Computed values

When CuPt [C2] is calculated with r2SCAN+rVV10 (remark: doubtful: the k-mesh, or the interpolation on it, may be too coarse), the density of states N(E) averaged over approximately E_F ± 0.2 eV is 0.620 states/eV per atom.
We ran v2-sregTM on AlB2-type PuB2 [P6/mmm] (+2% uniaxial strain along [0001]) (remark: not the ground state) and found that its density of states N(E) averaged over approximately E_F ± 0.2 eV is 1.070 states/eV per atom, its average electron speed at the Fermi level is 2.000 10⁵ m/s, its spin polarisation near the Fermi level is 62.16 % and its largest local spin magnetic moment μ_spin is 3.923 μB.
We ran LAK on Ca3LaTe4 [Cmmm] and found that its density of states N(E) averaged over approximately E_F ± 0.2 eV is 0.314 states/eV per atom.
We ran SCAN on Ge2NiPd2Pt [P-4m2] (keeping the Pd2CoNiGe2 lattice) and found that its density of states N(E) averaged over approximately E_F ± 0.2 eV is 0.176 states/eV per atom.
When PdCuIn2 [P-6m2] is calculated with DFT-LDA, the density of states N(E) averaged over approximately E_F ± 0.2 eV is 0.454 states/eV per atom.
We ran vdW-DF-cx on Pb3STe3Zn [R3m] (keeping the Hg3ZnSTe3 lattice) and found that its density of states N(E) averaged over approximately E_F ± 0.2 eV is 0.403 states/eV per atom.
When OVZr3 [Cmcm] (ISPIN = 1) is calculated with r²SCAN, the density of states N(E) averaged over approximately E_F ± 0.2 eV is 1.186 states/eV per atom and the energy relative to the solution obtained from ferromagnetic initial spins is 339.7 meV per V atom.
We ran optB88-vdW on HfS2Se4Ta2 [P3m1] and found that its density of states N(E) averaged over approximately E_F ± 0.2 eV is 0.609 states/eV per atom.
We ran HLE17 on Ag2Au4Cd3 [C2/m] and found that its density of states N(E) averaged over approximately E_F ± 0.2 eV is 0.286 states/eV per atom.
We ran r²SCAN on Ni3PdPt2 [P2/m] (keeping the Co2PdNi3 lattice) and found that its density of states N(E) averaged over approximately E_F ± 0.2 eV is 1.043 states/eV per atom, its spin polarisation near the Fermi level is -61.84 % and its largest local spin magnetic moment μ_spin is 0.760 μB.
When Se2SnTe2Zr [P2/m] is calculated with rVV10, the density of states N(E) averaged over approximately E_F ± 0.2 eV is 0.449 states/eV per atom, the arithmetic mean of the Voigt and Reuss shear moduli is 10.72 GPa, the Young's modulus (Voigt–Reuss–Hill average) is 28.95 GPa and the Poisson's ratio from the Hill-averaged bulk and shear moduli is 0.351.
We ran vdW-DF3-opt1 on AlAs2In2Sb [P-3m1] and found that its density of states N(E) averaged over approximately E_F ± 0.2 eV is 0.470 states/eV per atom.
When PbW3 [Pm-3n] is calculated with GGA-PBEsol, the density of states N(E) averaged over approximately E_F ± 0.2 eV is 0.565 states/eV per atom.
We ran r²SCAN on AlNb4Ta2 [C2/m] and found that its density of states N(E) averaged over approximately E_F ± 0.2 eV is 0.903 states/eV per atom.
When S2Se4Ta2Ti [P3m1] is calculated with MS2, the density of states N(E) averaged over approximately E_F ± 0.2 eV is 0.699 states/eV per atom.
We ran HSE03 on Ge2Mn2Tm [I4/mmm] (biaxially strained by +1.5% in the (110) plane) and found that its density of states N(E) averaged over approximately E_F ± 0.2 eV is 0.362 states/eV per atom, its spin polarisation near the Fermi level is -45.94 % and its largest local spin magnetic moment μ_spin is 3.696 μB. Measurements on unstrained Ge2Mn2Tm (I4/mmm) find an ordered moment of 6.63 μB (polycrystal, for Tm, 2 K, neutron powder diffraction).
We ran GGA-PBEsol on Ga3Ni2Y2 [C2/m] (strained +1.5% in shear between [010] and [001]) and found that its density of states N(E) averaged over approximately E_F ± 0.2 eV is 0.711 states/eV per atom, its strain energy per atom is 0.895 meV atom⁻¹ and its shear stress component is 1.139 GPa.
We ran MN12-SX on Ba3BiO [Pm-3m] (+2% biaxial strain in the (111) plane) and found that its density of states N(E) averaged over approximately E_F ± 0.2 eV is 0.542 states/eV per atom.
When SrPd2SnP [I4mm] (+1.2% biaxial strain in the (001) plane) is calculated with GGA-PBEsol, the density of states N(E) averaged over approximately E_F ± 0.2 eV is 0.427 states/eV per atom, the strain energy per atom is 1.778 meV atom⁻¹ and the average in-plane stress (σ_xx + σ_yy)/2 (tensile > 0) is 1.294 GPa.
When Bi4Ta3 [I4/mmm] is calculated with GGA-PBEsol, the density of states N(E) averaged over approximately E_F ± 0.2 eV is 0.902 states/eV per atom.
We ran DFT-LDA on Al6Ga2Mn [P-62m] and found that its density of states N(E) averaged over approximately E_F ± 0.2 eV is 0.348 states/eV per atom.
We ran GGA-PBEsol on Bi2CdSn [Fm-3m] (pressure: 3 GPa) and found that its density of states N(E) averaged over approximately E_F ± 0.2 eV is 0.567 states/eV per atom and its average electron speed at the Fermi level is 8.910 10⁵ m/s.
When FeNb6Sb2 [P-62m] (keeping the Zr6FeSb2 lattice) is calculated with r2SCAN-L, the density of states N(E) averaged over approximately E_F ± 0.2 eV is 0.932 states/eV per atom.
We ran GGA-PBEsol on Al5Cu3Pt2 [P4/mmm] and found that its density of states N(E) averaged over approximately E_F ± 0.2 eV is 0.271 states/eV per atom.